Simulation summary

Q: What does HSE06@PBE give for Li3TaNb2O9 [Cm]?
A: The calculated bandgap energy is 4.59 eV.

Q: What does PBE give for Nd₂SbO₂ [I4/mmm] (+2% (110) biaxial strain)?
A: The calculated bandgap energy is 0.00 eV.

Q: What does GLLB-SC give for ScNaF₄ [R-3m] (uniaxial strain ∥ [0001]: +1.6%)?
A: The calculated bandgap energy is 10.57 eV.

Q: What does PBE give for Li5Sb [R32] (-0.8% biaxial strain in the (0001) plane)?
A: The calculated bandgap energy is 0.00 eV.

Task: estimate the revTPSS result for ScGaN2 [Cm].
Answer: calculated bandgap energy 2.00 eV

Q: What does PBEsol give for ordered Zn₀.₂₅Cd₀.₇₅S [Cm] (uniaxial strain ∥ [001]: +3%)?
A: The calculated bandgap energy is 1.11 eV.

Task: estimate the HSE06@PBE result for cubic lithium sulphide ((001) biaxial strain, ε∥ = +2%, ε⊥ = 0).
Answer: calculated bandgap energy 4.23 eV

Task: estimate the HSE06 result for YBa₂NbO₆ [P4/mmm].
Answer: calculated bandgap energy 1.44 eV
Experimentally, YBa2NbO6 (Fm-3m) has a band gap of 3.8 eV (powder, diffuse reflectance).

Q: What does PBE give for ScPt₃B [Pm-3m]?
A: The calculated bandgap energy is 0.00 eV.

Q: What does PBEsol0 give for Sc₅InN₆ [P2/m] (uniaxial strain ∥ [010]: -2%)?
A: The calculated bandgap energy is 2.13 eV.

Q: What does rSCAN give for Li₂NiHfS₄ [P2/m]?
A: The calculated bandgap energy is 0.22 eV.

Q: What does HSE06 give for ordered Si₀.₅Ge₀.₅ [P3m1]?
A: The calculated bandgap energy is 1.23 eV.
As measured, Si0.5Ge0.5 (alloy, amorphous) has an optical gap of 1.43 eV (film, hydrogenated a-Si,Ge:H, about 50 at.% Ge, magnetron sputtered, Tauc plot).

Q: What does LDA give for ordered ZnS₀.₅Se₀.₅ [P3m1] (uniaxial strain ∥ [11-20]: -1%)?
A: The calculated bandgap energy is 1.48 eV.

Q: What does PBE give for BaLaFe₂O₆ [Fm-3m]?
A: The calculated bandgap energy is 0.00 eV.

Task: estimate the RPBE result for TiRhCu₂Al₈ [P422].
Answer: calculated bandgap energy 0.00 eV

Task: estimate the r2SCAN result for B2 MgSc (uniaxial strain ∥ [110]: -2%).
Answer: calculated bandgap energy 0.00 eV